Calculated properties

PBE+D3(BJ) run on In3GaS4 in P3m1 (remark: without LO-TO splitting) finished: highest zone-center phonon frequency = 309 cm⁻¹
PET-OMAD-S (machine-learned potential) run on β1-NiZn, -2.4% equibiaxial strain in (001) (remark: without LO-TO splitting) finished: highest zone-center phonon frequency = 268 cm⁻¹
MACE-MPA-0 (machine-learned potential) run on wurtzite cadmium selenide in P63mc, No. 186, under uniaxial strain of +1.5% in the [0001] direction (remark: without LO-TO splitting) finished: highest zone-center phonon frequency = 160 cm⁻¹
DFT (PBE) run on orthorhombic CdZnGeO4 in Pmma, No. 51 (remark: without LO-TO splitting) finished: highest zone-center phonon frequency = 727 cm⁻¹
SevenNet-0+D3(BJ) (machine-learned potential) run on tetragonal tantalum arsenide in I41md, No. 109, -2.25% (001) biaxial strain, out-of-plane dimension fixed (remark: without LO-TO splitting) finished: highest zone-center phonon frequency = 257 cm⁻¹ [experimental value: unstrained TaAs (non-centrosymmetric body-centred tetragonal, I41md): highest zone-centre phonon 260.9 cm⁻¹ (single crystal, 300 K, polarized Raman scattering)]
DFT (PBE) run on HfO2, sheet, -1.2% biaxial strain in its plane (remark: without LO-TO splitting) finished: highest zone-center phonon frequency = 556 cm⁻¹
PET-OMat-S (machine-learned potential) run on orthorhombic Fe3NiO4 in Pmmm, No. 47 (remark: without LO-TO splitting) finished: highest zone-center phonon frequency = 491 cm⁻¹
DFT (PBE) run on HgMgSeTe in Pmm2 (remark: without LO-TO splitting) finished: highest zone-center phonon frequency = 257 cm⁻¹
PET-OMat-S+D3(BJ) (machine-learned potential) run on cubic zinc sulphide (remark: without LO-TO splitting) finished: highest zone-center phonon frequency = 277 cm⁻¹ [experimental value: highest zone-centre phonon 277 cm⁻¹ (Raman scattering at room temperature)]
SevenNet-0 (machine-learned potential) run on cubic Ag2CoSn in Fm-3m, No. 225 (remark: without LO-TO splitting) finished: highest zone-center phonon frequency = 152 cm⁻¹
r2SCAN meta-GGA run on cubic ZnTiIr2 in Fm-3m, No. 225, -2.4% equibiaxial strain in (111) (remark: without LO-TO splitting) finished: highest zone-center phonon frequency = 279 cm⁻¹
PET-MAD-S 1.6 (machine-learned potential) run on tetragonal Cs3Rb2Cl5 in P4/mmm, No. 123 (remark: without LO-TO splitting) finished: highest zone-center phonon frequency = 169 cm⁻¹